Calculated properties

ReFeP (space group Pnma), (010) slab, 3.7-Å-thick slab by HSE06 → theoretical band-gap energy 0.00 eV
MgZr2In5 (space group Pbam), Cd-on-In substitution (site 2 of 3), 1 of 20 replaced by r²SCAN → average DOS within approximately ±0.4 eV of the Fermi level 0.354 states/eV per atom
Cd2Zn5Te7 (space group P1), Bi-on-Te substitution (site 7 of 7), 1 of 14 replaced by HSE06 → theoretical maximum gap around the Fermi energy 1.402 eV, theoretical E_gap (HOMO-LUMO) 0.000 eV
Mg6SeS5 (space group Pm) by MS1 → m_e* 0.28 mₑ
NaAgGa2Se4 (space group I-4) by HSE06 → hole effective mass m_h* harmonically averaged over directions 0.450 mₑ
Sc6Se2S3 (space group C2/m) by r²SCAN → cell length a 6.407 Å, unit-cell parameter b 11.09 Å, c-axis length 6.501 Å, ρ 3.992 g/cc, mean distance to the closest neighbouring atom 2.574 Å, conventional-cell β 109.4 °
LaAu3In4 (space group P4/mmm), neutral In vacancy, 32 atoms/cell by r²SCAN → average DOS within approximately ±0.4 eV of the Fermi level 0.442 states/eV per atom
Ti2MoSb (space group P4/mmm), (110) slab, 12.0-Å-thick slab by HISS → average DOS within approximately ±0.2 eV of the Fermi level 0.383 states/eV per atom
Ru6CoAg (space group P4/mmm), Au substituting for Co, 1 in 4 by PET-OMat-S (machine-learned potential) → substitutional energy 1.09 eV
NiAs-type SnCu, Rh-on-Sn substitution, 1 of 16 replaced by PBEsol (remark: doubtful) → substitutional energy 1.53 eV
AuCoO2 (space group P63/mmc), Zn-on-Co substitution, 1 of 8 replaced by RS-DDH → theoretical E_gap (HOMO-LUMO) 0.000 eV
AgGa2Al3 (space group C2/m), (010) slab, 13.0-Å-thick slab by PBEsol → average DOS within approximately ±0.2 eV of the Fermi level 0.372 states/eV per atom
zinc tungstate (ZnWO4) (space group P2/c) by PBEsol → volume per atom 11.0 Å3/atom; vs experimental value: volume 11.07 Å³/atom (293 K, diffraction)
VCo3 (space group Pm-3m), Pd-on-vanadium substitution, 1 of 8 replaced by r²SCAN → cell length a 3.488 Å, average distance from the dopant site to its 12 nearest neighbors 2.501 Å, lattice volume change on a per-atom basis 1.034 %
Fe6Co2Pt (space group Immm) by HSE06 (remark: doubtful: it includes the strain energy of another functional's geometry) → formation energy per atom -0.28 eV per atom
Au5Ag4In3 (space group Cm), neutral Au-on-Ag antisite defect (next to 3 Ag, 6 Au and 3 In), 36-atom supercell, referenced to the pure elements by HSE06 (remark: doubtful: it includes the strain energy of another functional's geometry) → ΔE_f -0.03 eV
SnFBr (space group P21/m) by TPSS → theoretical direct band gap 2.879 eV
Ba4Ag3Cu (space group Pmm2) by PBEsol → average DOS within approximately ±0.4 eV of the Fermi level 0.751 states/eV per atom
Ti2TaSi4Ge2 (space group C2) by PET-OMAD-S (machine-learned potential) → G_Hill 103.1 GPa, Hill-averaged Young's modulus 250.1 GPa, maximum zone-centre vibrational frequency of the computational cell 371.3 cm-1, alloy formation enthalpy from the C222 parent compounds Ti2TaGe6 and Ti2TaSi6 9.766 meV atom⁻¹, Voigt-Reuss-Hill Poisson ratio ν_VRH 0.213, isotropic aggregate V_P 6.446 km/s
Co5GeSi4 (space group P4/m) by PET-OMat-S (machine-learned potential) (remark: without LO-TO splitting) → ω_max(Γ) 365 cm-1
SrMg4AgZn2 (space group R-3m), In-on-Ag substitution, 1 of 4 replaced by r²SCAN → substitutional energy 0.19 eV
Cr3Rh7 (space group C2/m), (100) slab, 13.2-Å-thick slab by PBEsol (remark: not the ground state) → magnetic moment per atom 0.48 μ_B/atom
V2RhGa (space group I4/mmm), (100) slab, 4.1-Å-thick slab by r²SCAN (remark: doubtful: the average over energy may be far from the value at the Fermi level itself, and can even change the other way) → average DOS within approximately ±0.2 eV of the Fermi level 0.793 states/eV per atom
BaAuSn (space group P63/mmc) by r²SCAN → theoretical band-gap energy 0.00 eV
Cu2PdCo4Pt (space group P4/mmm) by HSE06 → theoretical band-gap energy 0.00 eV
Pt2Si (space group P-62m), Ni substituting for Pt (11-fold site), 16.7% Ni by optB88-vdW → average DOS within approximately ±0.4 eV of the Fermi level 0.295 states/eV per atom
zinc molybdate (ZnMoO4) (space group C2/c), nanosheet, layer count 1 by HSE06 → theoretical band-gap energy 4.51 eV; vs experimental value: bulk ZnMoO4 (wolframite, P2/c): band gap 3.22 eV
HfNb2CN2 (space group I4mm), F-on-C substitution, 1 of 5 replaced by r²SCAN (remark: doubtful) → substitutional energy -1.26 eV
AuNiSb (space group F-43m), (110) slab, 8.5-Å-thick slab by HSE06 (remark: doubtful: it includes the strain energy of another functional's geometry) → γ_surf 0.90 J m⁻²
Sc3InN4 (space group Pmmn), (010) slab, 11.3-Å-thick slab by HSE06 → CBM depth below vacuum 2.55 eV
murdochite-type Mg6MnO8, Na-on-Mg substitution, dopant: Na, 16.7% by HSE12 → theoretical maximum gap around the Fermi energy 3.194 eV, theoretical E_gap (HOMO-LUMO) 0.711 eV, total magnetic moment per cell 2 μ_B, largest atomic spin magnetic moment 2.898 μ_B
SrYPt2P2 (space group P-3m1) by OFR2 → average DOS within approximately ±0.2 eV of the Fermi level 0.212 states/eV per atom